First-principles data

| formula | symmetry | case | functional | result | measured |
|---|---|---|---|---|---|
| LiAgF4 | I-4, no. 82 | - | HSEsol | heat of formation -1.7 eV atom⁻¹ | - |
| W2Si3 | I4/mmm, no. 139 | (103) face | r²SCAN | γ_surf 1.9 J/m² | - |
| CdAl2S4 | I-42m | - | HSE | calculated E_gap 3.7 eV | CdAl2S4 (I-4): optical gap = 3.94 eV (assuming a direct transition, at 85 K, from optical transmittance and reflectance, on a single crystal) |
| BiAsO4 | P2_1/m, no. 11 | - | r²SCAN | high-frequency dielectric constant ε∞ (r2SCAN) 4.18 | - |